At the AM05 level, cubic Ga3Zn (space group Pm-3m, #221) shows a DOS within ~0.2 eV of EF of 0.327 states/eV per atom and an average electron speed at the Fermi level of 15.52 10⁵ m/s.
Experiment gives unstrained SrNbO3 (Pnma) a volume of 13.07 Å³/atom (diffraction). At the r2SCAN level, cubic perovskite SrNbO3 (space group Pm-3m) (+0.5% biaxial strain in the (001) plane) shows a volume per atom of 13.3 Å³ per atom.
According to rigid-ion Morse (force field), monoclinic ordered Mg0.25Zn0.75O (space group Cm, #8) has a volume per atom of 11.7 Å³ per atom.
According to PET-OMAD-S (machine-learned potential), ZrHf2N4 (space group R3m) has a C44 of 109.4 GPa, a VRH Poisson's ratio of 0.259, a longitudinal sound velocity vl (polycrystalline) of 6.401 km/s, a shear sound speed (polycrystalline) of 3.650 km/s and a Debye temperature from elastic constants of 512.9 K.
At the PBE level, Cd2SSe (space group R3m) shows a unit-cell edge length a of 4.288 angstrom, a lattice parameter c of 84.14 angstrom, a crystal density of 4.995 g/cm3, an average nearest-neighbour interatomic distance of 2.607 angstrom, a d_min(Cd–first shell) of 2.568 angstrom and a first-shell Cd bond distance (max.) of 2.684 angstrom.
According to HSE06@PBE, a two-dimensional (2D) nanosheet of MgP2SnS6 (in-plane strain: +0.8%, biaxial) has a theoretical minimum direct band gap of 3.175 eV.
According to PBE, trigonal NbZr2O6 (space group P-3m1, #164) (+0.5% biaxial strain parallel to (11-20)) has a DOS within ~0.2 eV of EF of 0.668 states/eV per atom, an elastic strain energy of 0.451 meV atom⁻¹ and an average in-plane normal stress (+ tensile, − compressive) of 1.663 GPa.
According to PET-OMat-S (machine-learned potential), AlTaO4 (space group Cmc21) (+3% uniaxial strain along [001]) has an elastic strain energy of 3.493 meV atom⁻¹ and a uniaxial stress (tension positive) of 3.116 GPa.
As measured, YNbO4 (C2/c) at ambient pressure has a volume of 12.36 Å³/atom (diffraction). At the PBEsol level, M-YNbO4 (at 5 GPa) shows a volume per atom of 11.7 Å³ per atom.
Measurements on unstrained GaAs (F-43m) find a volume of 22.59 Å³/atom (diffraction). At the SevenNet-0 (machine-learned potential) level, cubic GaAs (+1.5% biaxial strain parallel to (001)) shows a volume per atom of 24.1 Å³ per atom.
In the lab, CdTiO3 (orthorhombic, Pnma) shows a density of 6.5 g/cm³ (298 K). At the PBEsol level, rhombohedral CdTiO3 (space group R3c, #161) shows a crystal density of 6.177 g/cm3, an average nearest-neighbour interatomic distance of 1.935 angstrom, a unit-cell edge length a of 5.334 angstrom, a lattice parameter c of 13.63 angstrom and a ⟨dNN⟩ (Ti site, 6-fold coordination) of 1.984 angstrom.
According to HSE06, cubic LiAgSe (space group F-43m, #216) (at the lattice parameters of LiAgS) has a theoretical band-gap energy of 1.40 eV.
According to r2SCAN, tetragonal Sr2RuNbO6 (space group P4/mmm, #123) (remark: doubtful: it includes the strain energy of another functional's geometry) has an E_f of -2.62 eV atom⁻¹.
In the lab, Ta (P-421m) shows a volume of 18.44 Å³/atom (295 K, diffraction). At the EAM (force field) level, Ta (space group Fm-3m) shows a volume per atom of 18.3 Å³ per atom.
At the r2SCAN level, orthorhombic ScPb2TaO6 (space group Imm2, #44) (Pmm2 configuration, 100% heteroatomic pairs) (remark: doubtful: it includes the strain energy of another functional's geometry) shows an energy per atom referenced to the Amm2 atomic arrangement of -20.06 meV atom⁻¹.
According to LDA, monoclinic ordered Sn1.5Ge1.5N4 (space group Pm, #6) (ε_biax = -3% in the (001) plane, all other strains zero) (remark: doubtful) has a harmonic mean of the directional hole effective masses of 1.763 m0.
At the MACE-MPA-0 (machine-learned potential) level, monoclinic Au2SbAsO8 (space group C2, #5) shows a volume per atom of 17.9 Å³ per atom.
According to PBE, monoclinic Al3B5N4P4 (space group Cm, #8) has a volume per atom of 12.1 Å³ per atom.
At the revPBE level, a two-dimensional (2D) nanosheet of TiTe2 shows a work function Φ of 4.54 eV.
At the LDA level, hexagonal Sc2CuS3Se (space group P-6m2, #187) (uniaxial strain ∥ [11-20]: -0.75%) shows a DOS within ~0.2 eV of EF of 0.349 states/eV per atom, a spin polarization near the Fermi level of -31.58 %, a highest spin magnetic moment among all atomic sites of 0.228 μB and a uniaxial stress (tension positive) of -0.806 GPa.
At the PBE level, a sheet of TaSnS2Se2 shows a DOS within ~0.2 eV of EF of 0.423 states/eV per atom.
As measured, GdNi2B2C (I4/mmm) has a saturation moment per atom of 1.2 μB (single crystal, in a saturating field, 1.5 K, extraction magnetometry). According to PBE, tetragonal GdNi2B2C (space group I4/mmm, #139) has a net magnetic moment μ of 1.17 Bohr magnetons per atom.
At the MACE-MPA-0 (machine-learned potential) level, orthorhombic ordered In0.2Al0.8As0.8Sb0.2 (space group Imm2, #44) shows an E_f of -0.35 eV atom⁻¹.
At the PBE level, orthorhombic RbK3Dy2Co (space group Cmcm, #63) shows an E_f of 0.54 eV atom⁻¹.